Calculated properties

trigonal YGaN$_2$ in P3m1, #156
functional: DFT (LDA)
shear modulus (Hill average): 37.90 GPa
Young's modulus (Hill average): 104.1 GPa
elastic constant C11: 197.8 GPa
elastic constant C12: 95.50 GPa
elastic constant C13: 114.4 GPa

galena (lead sulfide)
functional: RPBE
shear modulus (Hill average): 28.34 GPa
Young's modulus (Hill average): 70.92 GPa
elastic constant C11: 109.6 GPa
elastic constant C12: 16.48 GPa
elastic constant C44: 20.09 GPa
Poisson's ratio (Hill average): 0.251
experiment: shear modulus 31.9 GPa (galena, 298 K, Voigt-Reuss-Hill average), Young's modulus 71.5 GPa (galena), C11 127 GPa (rock salt, 300 K), C12 29.8 GPa (300 K), C44 23 GPa (300 K), Poisson's ratio 0.28 (rock salt, ultrasonic sound velocity)